1. orthorhombic germanium monosulfide [Pnma]: rVV10 lattice parameter a 10.82 Å, b-axis lattice constant 3.727 Å, lattice constant c 4.408 Å, density ρ 3.910 g/cm^3, average distance from each atom to its closest neighbor 2.488 Å, min. NN distance for Ge 2.488 Å [experimental value: a = 10.494, b = 3.642, c = 4.305 Å (orthorhombic layered, single crystal, 300 K, single-crystal XRD, on the paper's own axes), density 4.24 g/cm³ (orthorhombic, single crystal, calculated from X-ray cell)]